DFT results

Compound & Space group & Method & Remark & Result & lab value \\
\hline
NaCrSi2O6 & C2/c & r²SCAN+U & the magnetic order is undecided & μ$_{0M}$ 0.33 T; min(E$_{non}$-FM) − E$_{FM}$ 0.0 meV per magnetic atom & - \\
gadolinium molybdenum oxide Gd$_{2}$Mo$_{2}$O$_{7}$ & I4$_{1}$/a & r²SCAN+U & - & μ$_{0M}$ 1.50 T; min(E$_{non}$-FM) − E$_{FM}$ 1 meV per magnetic atom & Gd2Mo2O7 (cubic pyrochlore, Fd-3m): saturation moment per atom = 1.436 μB (powder, 2.5 K, magnetisation) \\
magnesium nickel manganese oxide Mg$_{3}$Ni$_{3}$MnO$_{8}$ & R$\bar{3}$m & r²SCAN+U & - & μ$_{0M}$ 0.00 T; min(E$_{non}$-FM) − E$_{FM}$ -12 meV per magnetic atom & - \\
SrAuAl6 & P4/mmm & OFR2 & - & μ$_{0M}$ 0.00 T; modulus of the electron spin polarization P(E$_{F}$) 0.00 % & - \\
vanadium oxide VO & Pmmn & r²SCAN+U & - & μ$_{0M}$ 0.00 T; min(E$_{non}$-FM) − E$_{FM}$ -329 meV per magnetic atom & - \\